Computed values

NiSe (nickel selenide) (space group Fm-3m, #225), +1.5% biaxial strain in the (001) plane / DFT (PBEsol) / volume: 15 Å³/atom [experiment: unstrained NiSe (P63/mmc): volume 15.51 Å³/atom (diffraction)]
SiAl7 (space group P4/mmm, #123) / DFT (PBEsol) / density of states within about 0.2 eV of the Fermi level: 0.376 states/eV per atom
Ba2ScNbO6 (space group P4/mmm) / GW (G0W0 from PBE) / calculated smallest direct gap: 2.149 eV
intermetallic Co3Al (space group P-3m1, #164) / DFT (PBEsol) (remark: not the ground state) / density of states within about 0.2 eV of the Fermi level: 1.107 states/eV per atom / mean Fermi velocity: 2.467 10⁵ m/s / spin polarisation near the Fermi level: -48.58 % / largest spin moment on one atom: 1.699 μB
intermetallic Y2PdInSn4 (space group P4/mmm, #123), -1.5% uniaxial strain along [110] / DFT (PBEsol) / density of states within about 0.2 eV of the Fermi level: 0.481 states/eV per atom / energy relative to the unstrained cell: 1.271 meV/atom / uniaxial stress, positive in tension: -1.236 GPa
Ni3TeO6 (space group R3, #146), -1% biaxial strain in the (0001) plane / SevenNet-0 (machine-learned potential) / volume: 11 Å³/atom [experiment: unstrained Ni3TeO6 (R3): volume 10.37 Å³/atom (292 K, diffraction)]
SiGe (space group I-4m2, #119) / DFT-LDA / density of states within about 0.2 eV of the Fermi level: 0.351 states/eV per atom / mean Fermi velocity: 13.44 10⁵ m/s
TiRu3CN3 (space group P3m1, #156) / PET-OMat-S (machine-learned potential) / volume: 11 Å³/atom
Ga3AlP4 (gallium aluminum phosphide) (space group Pmm2, #25), +1.12% shear strain between [100] and [010] / PW91 / energy relative to the unstrained cell: 0.285 meV/atom / shear stress: 0.385 GPa
AlVO3 (space group R3c) / DFT-LDA / formation energy: -2.9 eV/atom
TiO2 (space group P42/nmc) / DFT (PBEsol) (remark: doubtful: the cell is unstable against strain in DFT) / elastic constant C11: 299.2 GPa / elastic constant C12: 330.9 GPa / elastic constant C13: 67.40 GPa / elastic constant C33: 193.6 GPa / elastic constant C44: -151.9 GPa
Al8Te2Se5S (space group Pm) / PBE+D3(BJ) / lattice constant a: 6.552 Å / lattice constant b: 3.797 Å / lattice constant c: 16.59 Å / density: 3.614 g/cm³ / mean distance to the nearest neighbour: 2.460 Å / β of the conventional cell: 90.45 °
Sn3GeO8 (space group P2, #3) / DFT (PBEsol) / calculated smallest direct gap: 1.271 eV
NbSi3C2Ge2 (space group P3m1, #156) / PET-MAD-S 1.6 (machine-learned potential) / formation energy: 0.3 eV/atom
SnPtS4 (tin platinum sulfide), two-dimensional (2D) nanosheet / DFT (PBE) / ionization potential: 6.0 eV
intermetallic CoAgCu (space group P3m1, #156) / DFT (PBEsol) / magnetic moment: 0.0 μB/atom